Calculated properties

Within PBE, the Hf-Mn-W compound HfMnW (space group Imma) is found to have a V/N of 16.3 Å3/atom.
Experiment gives unstrained PdPb2 (I4/mcm) a volume of 22.95 Å³/atom (diffraction). the Pd-Pb compound PdPb2 (space group I4/mcm) (+3% uniaxial strain along [001]) was studied in r2SCAN, where its V/N equals 24.0 Å3/atom.